[HSE06] bismuth selenide in No. 62: calculated band gap = 1.40 eV [lab value: Bi2Se3 (trigonal layered, R-3m): band gap = 0.2 eV (optical measurement)]
[PBE+D3(BJ)] 2H-tin disulfide in No. 164, +2.4% biaxial strain in the (0001) plane: calculated band gap = 0.96 eV [lab value: unstrained SnS2 (berndtite, P-3m1): band gap = 2.1 eV]
[HSEsol] diphosphorus triselenide, sheet, +2% uniaxial strain in its plane, at right angles to a shortest lattice vector: calculated band gap = 2.57 eV
[HSE06@PBE] K₂ClBr in No. 166: calculated band gap = 5.59 eV
[PBE0@PBE] Al₃Ga₂BN₆ in No. 8: calculated band gap = 5.08 eV
[revPBE] TiWO₄ in No. 65, +2% biaxial strain in the (010) plane: calculated band gap = 0.00 eV
[LDA] ZrCo₂Si₂ in No. 139, -0.75% uniaxial strain along [110]: calculated band gap = 0.00 eV
[GW (G0W0 from PBE)] rock-salt calcium selenide in No. 225, -0.75% uniaxial strain along [110]: calculated band gap = 3.69 eV [lab value: unstrained CaSe (NaCl type, Fm-3m): band gap = 3.85 eV (single crystal, 2 K, indirect, X conduction band to Gamma valence band)]
[B3LYP] HgCs₂F₄ in No. 139, +1.5% biaxial strain in the (001) plane: calculated band gap = 4.23 eV
[HSE06] PbCd2Se3 in Imm2: calculated band gap = 2.26 eV
[HSE06@PBE] Ge₃Si₅ in No. 38, +2% biaxial strain in the (100) plane: calculated band gap = 0.78 eV
[BLYP] LiKH₂S₂ in No. 115, at 4 GPa: calculated band gap = 2.97 eV
[HSE06] SnHf₃S₈ in No. 164: calculated band gap = 1.75 eV
[PBE] NbWZrS6, sheet: calculated band gap = 0.00 eV
[rev-vdW-DF2] Ga₄NP₃ in No. 115: calculated band gap = 0.41 eV
[GW (G0W0 from PBEsol)] Be₂CaAs₂ in No. 164, +1% uniaxial strain along [0001]: calculated band gap = 1.41 eV
[GW (G0W0 from PBE)] SnGeS₂ in No. 26, on the lattice of PbGeS2: calculated band gap = 1.43 eV
[GW (G0W0 from PBE)] CuKH₂O₂ in No. 6: calculated band gap = 1.80 eV
[revPBE] Nb2WVO8 in C2/m, +1.6% biaxial strain in the (100) plane (remark: not the ground state): calculated band gap = 0.00 eV
[LDA] B1 magnesium oxide, +3% biaxial strain in the (111) plane, other dimensions held: calculated band gap = 4.29 eV [lab value: unstrained MgO (Fm-3m): band gap = 7.7 eV (approximate)]
[RPBE] Mn₂STe in No. 8: calculated band gap = 0.00 eV
[r2SCAN] ZrSi₅C₃Ge₃ in No. 156: calculated band gap = 0.00 eV
[TPSS] SnCuAg₂ in No. 31, -3.6% biaxial strain in the (001) plane: calculated band gap = 0.00 eV
[PBE] nickel antimony sulfide in No. 198, +2.4% biaxial strain in the (001) plane: calculated band gap = 0.00 eV [lab value: unstrained NiSbS (P213): band gap = 0 eV (metallic, no gap)]
[PBEsol] GaSc7N8 in Pmm2: calculated band gap = 2.30 eV
[HSE06@PBE] Sn2GeSi3N8 in Pm, +1.5% biaxial strain in the (001) plane: calculated band gap = 3.27 eV
[PBEsol] tetragonal AuCsI₃ in No. 139: calculated band gap = 0.73 eV [lab value: optical gap = 1.31 eV (distorted perovskite, optical reflectivity)]
[PBEsol] MoWSe₄, sheet, +1.5% uniaxial strain along a shortest lattice vector: calculated band gap = 1.52 eV
[HSE06@PBE] rubidium aluminate in No. 227: calculated band gap = 5.11 eV
[optB86b-vdW] H₄FeNiO₄ in No. 10: calculated band gap = 0.00 eV
[HSE06] TiSiC₂ in No. 186, +1.6% uniaxial strain along [0001]: calculated band gap = 1.83 eV
[PBEsol] GeSi₃O₈ in No. 10, -0.8% uniaxial strain along [100]: calculated band gap = 3.88 eV